DFT results

According to HSE06@PBE, an atomically thin sheet of BiSb3Se3Te3 (space group Pm) (2 layers) has a calculated lowest direct band-gap energy E_dir of 0.651 eV.
According to rVV10, InGaAlN3 (001) (space group P21) (14.7 Å film) has a calculated bandgap of 1.55 eV.
According to PBE, VCoSi (space group F-43m) (remark: without LO-TO splitting) has a highest Γ-point phonon frequency of 358 cm^-1.
At the PBE level, a neutral Mn antisite on the Ni site in Heusler Ni2MnIn (32-atom cell, from the pure elements) shows a defect formation energy of 1.10 eV.
At the r2SCAN level, an As substitutional on Se (next to 1 Mo and 2 Ta) in a sheet of TaMoSe4 (1 in 24) shows a workfunction of 5.57 eV.
According to PBEsol, Tl3AsSe3 (space group R3m) (remark: doubtful: the gap is so narrow that the bands may be inverted) has a harmonic mean of the directional hole effective masses of 0.263 mₑ.
At the PET-OMat-S (machine-learned potential) level, AuCrS2 (space group R-3m) shows an average volume per atom of 19.4 Å^3/atom. Experimentally, AuCrS2 (R3m) has a volume of 18.78 Å³/atom (diffraction).
According to PBEsol, ScBS3 (100) (space group I-4m2) (6.8 Å film) has an electron affinity (EA) of 5.95 eV.
At the LDA level, A-type yttrium oxide (11-20) (space group P-3m1) (3.6 Å film) shows a valence band maximum below the vacuum level of 4.85 eV.
According to PBEsol, a neutral H interstitial in Si3Ge2Sn (space group P3m1) (under +1% of biaxial strain in the (0001) plane (on the ordered crystal's own axes), 24-atom cell) has a maximum displacement of a host atom from its unrelaxed position of 0.448 Å.
At the LDA level, an atomically thin sheet of NbSeTe (space group P63mc) (2 layers) shows a DOS within ~0.2 eV of EF of 1.031 states/eV per atom.
According to PET-OMAD-S (machine-learned potential), a neutral S vacancy (site 2 of 2) in Pb3Sn3S3Te2Se (space group Cm) (36-atom cell, from the pure elements) has a defect formation energy of 1.85 eV.
At the PBEsol level, AuGaPAs (space group R3m) (remark: doubtful: it includes the strain energy of another functional's geometry) shows an E_f of -0.02 eV/atom.
At the HSE06@PBE level, wurtzite gallium phosphide (11-20) (space group P63mc) (9.6 Å film) shows an electron affinity (EA) of 3.64 eV. Measurements on GaP (zincblende, F-43m) find an electron affinity of 3.8 eV (298 K).
At the LDA level, a N substitutional on C (site 1 of 2) in PbC2O4 (lead oxalate) (space group P-1) (1 in 8) shows a total spin moment ms of the cell of 1 Bohr magnetons and a maximum local spin moment of 0.331 Bohr magnetons.
According to rVV10, AsSbSe3 (space group Pnma) has a lattice constant a of 12.67 Å, a b-axis length of 3.941 Å and a lattice parameter c of 10.96 Å.
At the PBE level, TiVMnCo (110) (space group P4mm) (6.2 Å film) shows a magnetic moment of 0.10 μ_B/atom.
According to PBEsol, a neutral Ru antisite on the Al site in TiRu2Al (space group P4/mmm) (32-atom cell) has a mean outward displacement of first-shell atoms from the defect site of -0.009 Å and a maximum displacement of a host atom from its unrelaxed position of 0.050 Å.
According to rVV10, a sheet of GeBi2Te4 (space group R-3m) (2 layers) has a valence band maximum below the vacuum level of 5.06 eV.
According to vdW-DF, a Hf substitutional on Sc (site 1 of 3) in Sc5AlN6 (space group C2/m) (1 in 15) (remark: doubtful: it includes the strain energy of another functional's geometry) has a substitution energy of -0.02 eV.
According to optB86b-vdW, CoNiAs2 (11-20) (space group P-3m1) (5.4 Å film) has a DOS within ~0.2 eV of EF of 0.798 states/eV per atom.
According to PBEsol, Ga3As2Sb (010) (space group Imm2) (12.3 Å film) has a calculated lowest direct band-gap energy E_dir of 0.651 eV.
According to LDA, Cd4S3Te (space group Pmm2) has an E_f of -0.57 eV/atom.
At the PBE level, the (110) surface of fluorite-type LuH2 (space group Fm-3m) (3.5 Å film) shows a workfunction of 2.40 eV.